Simulation summary

With r2SCAN meta-GGA, we obtain for tetragonal Mg1 Si1 Te4 Tl2(100) [I-42m, No. 121] (film thickness 4.2 Å) a calculated band gap of 1.2 eV.
With HSE06 hybrid DFT, we obtain for a neutral Sr antisite on the Ba site in cubic ordered Ba0.75Sr0.25Au [Im-3m, No. 229] (cell size N_atoms = 32) a density of states within about 0.4 eV of the Fermi level of 0.659 states/eV per atom.
With rVV10, we obtain for a sheet of ZrSe2 [R-3m] (2 layers) an ionization energy of 5.7 eV. In experiments on ZrSe2 (P-3m1), the ionisation energy is 6.12 eV (single crystal, (001) face, photoemission).
Calculations on an ultrathin sheet of monoclinic I6 Mg2 V1 [C2/m, No. 12] (thickness of 2 layers) with HSE12 yield an electron affinity of 2.4 eV.
Calculations on monoclinic ordered Mg0.2Hg0.8Se0.4S0.4Te0.2 [C2, No. 5] with HSE06 hybrid DFT (remark: doubtful: it includes the strain energy of another functional's geometry) yield an energy of mixing from MgHg4S4Te and MgHg4Se4Te in the I-4m2 structure of -7.672 meV/atom.
Calculations on an Au atom occupying a Pt lattice site in rhombohedral Pd1 Pt2 Si4 [R-3m, No. 166] (1/8 substitution) with r2SCAN+SOC (remark: doubtful: it includes the strain energy of another functional's geometry) yield a substitution energy of 1.8 eV.
With GAM, we obtain for Cs4CrTe4 [I-42m] a hole mass (harmonic mean over directions) of 2.324 m_e and a largest spin moment on one atom of 2.885 μB.
With r2SCAN meta-GGA, we obtain for cubic Au1 Ba2 Cu1(110) [Fm-3m, No. 225] (film thickness 11.0 Å) a mean distance to the nearest neighbour of 3.226 Å, a distance between the film's outermost nuclei of 8.716 Å and a shortest distance between two atoms of 3.181 Å.
Calculations on trigonal Au2 Ni1 Sc3(10-10) [P-3m1, No. 164] (film thickness 8.0 Å) with HSEsol yield a calculated band gap of 0.0 eV.
Calculations on a neutral N interstitial in monoclinic ordered Hf0.375Zr0.375Ti0.25N [Cm, No. 8] (pure-element reservoirs, 48-atom supercell) with DFT (PBEsol) yield a formation energy of 2.9 eV.
Calculations on Pt substituting for Pd (11-fold site) in ZrPd6Si4 [P-6m2] (1 in 36) with rev-vdW-DF2 (remark: doubtful: it includes the strain energy of another functional's geometry) yield a substitution energy of -0.2 eV.
Calculations on hexagonal Al1 Ba1 Ga3 O7 [P6_3, No. 173] with DFT (PBEsol) yield a volume of 12 Å³ per atom.